* Al$_{3}$BC$_{3}$ (#194): r2SCAN+rVV10 effective mass of electrons 0.69 m₀
* ICl$_{3}$ (iodine(III) chloride) (#2): an independent-particle absorption spectrum (r2SCAN+rVV10, shifted to HSE06's gap) optical birefringence at 589 nm 1.012, optical constant n at 589 nm 2.37, calculated absorption onset relative to the band gap 0.60 eV
* PdTl$_{6}$O$_{2}$ (#162): HSE06 ΔH$_{f}$ -0.2 eV per atom
* BaIr$_{2}$Si$_{2}$ (#139): r²SCAN cell volume per atom 21 A^3/atom
* K6Si2O7 (P21/c): r²SCAN ρ 2.63 g/cm^3, cohesive energy 4.66 eV per atom
* Pb$_{4}$AlSb$_{3}$O$_{13}$ (#160): r2SCAN, averaged at 300 K ⟨m$_{h}$*⟩ 2.70 m₀
* CaNiBi (#216): r²SCAN calculated energy band gap 0.0 eV
* CuInGeSe$_{4}$ (#82): r2SCAN+rVV10 conduction-band density of states effective mass 0.13 m₀, minimum directional electron effective mass 0.14 m₀, largest principal value of the conduction-band effective mass tensor 0.15 m₀, vertical energy gap from the conduction band edge to the next band up 1.15 eV, density of states effective mass of holes m$_{dh}$ 1.45 m₀, minimum eigenvalue of the hole effective-mass tensor 0.82 m₀
* NaSrBN$_{2}$ (#39): r²SCAN ΔH$_{f}$ -1.0 eV per atom
* K$_{2}$Pb(OH)$_{6}$ (potassium hexahydroxyplumbate) (#148): r2SCAN+rVV10 cell volume per atom 11 A^3/atom
* KSn$_{2}$Se$_{4}$ (#8): r2SCAN+rVV10, averaged at 300 K ⟨m$_{h}$*⟩ 3.00 m₀
* Bi$_{2}$HgSe$_{2}$Cl$_{4}$ (#58): HSE06 calculated lowest direct bandgap 3.05 eV
* 3R-calcium disilicide: r2SCAN+rVV10 ΔH$_{f}$ -0.4 eV per atom; vs measured: CaSi2 (6-layer polytype, R-3m): formation enthalpy = -113.4 kJ/mol (powder, 298 K, Knudsen effusion mass spectrometry and microbalance)
* Rb2Te9 (C2): r2SCAN+rVV10 ΔH$_{f}$ -0.3 eV per atom
* SrOsCdH6 (F-43m): HSE06 calculated energy band gap 3.7 eV
* Rb$_{7}$Au$_{3}$W$_{2}$O$_{8}$ (#8): r2SCAN+rVV10 net spin moment 0.0 Bohr magnetons per atom
* KAgTe (#194): r2SCAN+rVV10 cell volume per atom 31 A^3/atom
* Li2(BH4)Cl (I41/a): HSE06 calculated energy band gap 7.5 eV
* ZrCuSiAs-type LaZnAsO: r²SCAN cell volume per atom 19 A^3/atom
* NaAgBr$_{2}$ (#166): HSE06 calculated energy band gap 3.5 eV
* ScOCl (scandium oxide chloride) (#129): r2SCAN+D4 ΔH$_{f}$ -3.2 eV per atom; vs measured: ScOCl (Pmmn): formation enthalpy = -957.3 kJ/mol, or -3.307 eV/atom (298 K)
* TlGeI2Cl (Cm): HSE06 calculated lowest direct bandgap 1.04 eV
* BeThN$_{2}$ (#122): r2SCAN+rVV10 ρ 9.39 g/cm^3, energy above the convex hull of competing phases 442 meV/atom, cohesive energy 6.15 eV per atom; vs measured: BeThN2 (hexagonal): density = 9.464 g/cm³ (X-ray density)
* InO(OH) (indium oxide hydroxide) (#31): r2SCAN+rVV10 ΔH$_{f}$ -1.6 eV per atom